Q: What does GGA-PBEsol give for MoN (10-10) (No. 194) (slab thickness = 12.3 Å)?
A: The work function is 4.87 eV.
In experiments on MoN (phase not stated), the work function is 5.33 eV (capacitor top electrode material).

Task: estimate the PET-OMat-S (machine-learned potential) result for Ti2N (No. 141).
Answer: formation energy -1.35 eV per atom
In experiments on Ti2N (P42/mnm), the formation enthalpy is -397.4 kJ/mol (handbook value quoted as experimental).

Task: estimate the r²SCAN result for Sn substituting for As (next to 1 Al and 3 In) in InAlAs2 (R3m) (7.14% Sn).
Answer: computed widest gap near the Fermi level 0.673 eV and computed gap between filled and empty levels 0.000 eV

Q: What does r2SCAN+rVV10 give for Sn2TiSi3O12 (No. 3) (remark: doubtful)?
A: The hole mass (harmonic mean over directions) is 2.937 m_e.

Task: estimate the GGA-PBE result for a neutral missing oxygen atom in Fe2ZnO4 (No. 141) (28-atom supercell) (remark: doubtful: the moment doesn't fit the electron count, so bands are partly filled on this k-mesh).
Answer: computed gap between filled and empty levels 0.000 eV

Q: What does PBE+D3(BJ) give for In2SeS (No. 187)?
A: The volume is 27.7 Å³ per atom.

Q: What does revPBE give for NiCoFe2 (110) (No. 123) (slab thickness = 6.2 Å)?
A: The density of states within about 0.2 eV of the Fermi level is 0.824 states/eV per atom, the spin polarisation near the Fermi level is -52.13 % and the largest spin moment on one atom is 3.065 μB.

Q: What does GGA-PBEsol give for a neutral missing manganese atom in Mn2OS (No. 166) (28-atom supercell) (remark: not the ground state)?
A: The mean outward shift of the defect site's first shell of neighbours is 0.105 Å and the largest shift of a host atom is 0.201 Å.

Q: What does rev-vdW-DF2 give for a neutral Be interstitial in α-BeCl2 (Ibam) (30-atom cell)?
A: The computed widest gap near the Fermi level is 4.002 eV and the computed gap between filled and empty levels is 4.002 eV.

Q: What does GGA-PBE give for nitrogen at the oxygen position (site 1 of 3) in ZnMgGeO4 (No. 12) (4.17% N-doped)?
A: The lattice constant a is 10.44 Å, the lattice constant b is 6.140 Å, the lattice constant c is 5.046 Å, the mean distance from the doped site to its nearest neighbour is 1.788 Å and the change in volume per atom is 0.183 %.

Task: estimate the rev-vdW-DF2 result for molybdenum at the tungsten position (site 1 of 4) in W4SeTe7 (No. 6) (1/8 substitution).
Answer: lattice constant a 6.069 Å, lattice constant b 3.507 Å, lattice constant c 14.02 Å, mean distance from the doped site to its 6 nearest neighbours 2.684 Å and change in volume per atom -0.056 %

Task: estimate the PBE+D3 result for SnO2 (0001) (No. 154) (slab thickness = 10.6 Å).
Answer: ionization potential 7.36 eV
In the lab, SnO2 (P42/mnm) shows an ionisation energy of 8.6 eV.

Q: What does MACE-MPA-0 (machine-learned potential) give for indium at the silver position in Ga2Li3Ag3 (No. 187) (1/9 substitution)?
A: The substitution energy is 0.02 eV.

Q: What does GGA-PBE give for a neutral nitrogen interstitial in GeSi2N4 (No. 122) (28-atom supercell)?
A: The largest shift of a host atom is 0.907 Å.

Task: estimate the r²SCAN result for cadmium at the aluminum position (site 1 of 5) in Al5PAs4 (No. 160) (1/15 substitution).
Answer: substitution energy 1.83 eV

Task: estimate the PBE+D3(BJ) result for a 2D form of CdI2-type IrTe2 (2-layer stack).
Answer: mean distance to the nearest neighbour 2.660 Å, height between the outermost atoms 8.172 Å and mean spacing of the layers 5.346 Å

Task: estimate the PET-OMat-S (machine-learned potential) result for MoTi5N6 (No. 12).
Answer: volume 9.7 Å³ per atom

Q: What does r2SCAN+rVV10 give for InScO3 (No. 148)?
A: The hole mass (harmonic mean over directions) is 1.838 m_e.

Q: What does GGA-PBE give for gallium at the zinc position (site 5 of 5) in Zn5HgS5Te (No. 156) (1/15 substitution)?
A: The lattice constant a is 3.983 Å, the lattice constant c is 19.96 Å, the mean distance from the doped site to its 4 nearest neighbours is 2.535 Å and the change in volume per atom is 1.354 %.

Task: estimate the PBE+U result for selenium at the tellurium position in trirutile Fe2TeO6 (1/4 substitution) (remark: not the ground state).
Answer: density of states within about 0.4 eV of the Fermi level 0.140 states/eV per atom, spin polarisation near the Fermi level 52.08 %, net spin moment of the cell 38.34 μB and largest spin moment on one atom 4.168 μB

Task: estimate the GGA-PBE result for In substituting for Ti in pyrophanite (MnTiO3) (R-3) (1 in 8).
Answer: lattice constant a 5.174 Å, lattice constant c 14.29 Å, mean distance from the doped site to its 6 nearest neighbours 2.189 Å and change in volume per atom 0.992 %

Task: estimate the GGA-PBEsol result for RuGeO4 (010) (No. 65) (slab thickness = 9.5 Å).
Answer: work function 6.20 eV

Task: estimate the GGA-PBEsol result for Al2O3 (11-20) (No. 148) (slab thickness = 9.6 Å).
Answer: ionization potential 7.34 eV

Task: estimate the GGA-PBEsol result for GaAl5As2P4 (Pm) (remark: doubtful: it includes the strain energy of another functional's geometry).
Answer: energy of mixing from GaAl5As6 and GaAl5P6 in the Pmm2 structure 5.208 meV/atom

Q: What does vdW-DF-C09 give for CdMg2Cl6 (No. 162)?
A: The mean electron effective mass is 0.46 electron masses.

Q: What does PET-OMat-S (machine-learned potential) give for the (010) surface of Mg3Cd2O5 (Immm) (8.9 Å film)?
A: The surface energy is 0.60 J/m².

Task: estimate the LDA result for Sn3Y (No. 221).
Answer: mean Fermi velocity 7.259 10⁵ m/s

Task: estimate the GGA-PBEsol result for CrTi3N4 (No. 221).
Answer: density of states within about 0.4 eV of the Fermi level 0.411 states/eV per atom, spin polarisation near the Fermi level 0.71 % and largest spin moment on one atom 2.169 μB

Task: estimate the GGA-PBEsol result for In2Al2As3Sb (Pm).
Answer: volume 26.7 Å³ per atom

Q: What does PET-OMat-S+D3(BJ) (machine-learned potential) give for P substituting for S (3-fold site) in Sb2S3 (C2/m) (1 in 18)?
A: The substitution energy is 1.24 eV.

Task: estimate the r²SCAN result for the (11-20) surface of InAlO3 (R3c) (10.4 Å film).
Answer: electron affinity 4.38 eV

Task: estimate the rev-vdW-DF2 result for B substituting for C (next to 3 Hf, 1 Nb and 2 Ta) in Hf2TaNbC4 (P2/m) (25% B).
Answer: density of states within about 0.4 eV of the Fermi level 0.260 states/eV per atom